At the HSE06 level, the (11-20) face of SrAl (space group R-3m) (4.5 Å thick layer) shows an electronic density of states near the Fermi level (within about 0.2 eV) of 0.923 states/eV per atom.
At the HISS level, the (100) face of NaNpCO5 (space group Pmn21) (4.9 Å thick layer) shows a conduction band minimum below the vacuum level of 1.9 eV.
According to r2SCAN, Fe_Ni in LaNi2Ga (space group R-3m) (1 out of 16) has an electronic density of states near the Fermi level (within about 0.4 eV) of 0.710 states/eV per atom.
At the MACE-MPA-0 (machine-learned potential) level, SnO2 (space group Pnma) shows a V/N of 12 Å^3/atom. In the lab, SnO2 (P42/mnm) shows a volume of 11.92 Å³/atom (diffraction).